At the PBEsol level, SnSi$_{5}$ (I$\bar{4}$m2, no. 119) (uniaxial strain ε = +2.4% along [110]) (remark: without LO-TO splitting) shows an ω$_{max}$(Γ) of 465 cm-1.
At the r2SCAN level, CaCdSn$_{2}$O$_{6}$ (Imm2, no. 44) (using the CaMgSn$_{2}$O$_{6}$ cell parameters) (remark: without LO-TO splitting) shows an ω$_{max}$(Γ) of 790 cm-1.
At the HSE06 level, rhombohedral Sb (R-3m) (remark: without LO-TO splitting) shows an ω$_{max}$(Γ) of 167 cm-1. In experiments on it, the highest zone-centre phonon is 149.8 cm⁻¹ (A7 (Sb-I), 300 K, Raman spectroscopy).
According to PET-OMAD-S (machine-learned potential), MgTi$_{2}$C (R$\bar{3}$m, no. 166) (remark: without LO-TO splitting) has an ω$_{max}$(Γ) of 679 cm-1.